Crystal	Space group	experimental value	Theory	Remark	Average volume per atom [Å^3/atom]
Sr$_5$MgZn$_2$	I4/mcm	-	r²SCAN	-	38.6
rhombohedral antimony triiodide	-	volume = 42.20 Å³/atom (diffraction)	revTPSS	it relaxed far from the starting structure	54.0
Sr$_4$PS$_2$	Cmcm	-	r2SCAN+rVV10	-	30.1
spinel zinc ferrite	-	volume = 10.74 Å³/atom (diffraction)	AM05	-	9.4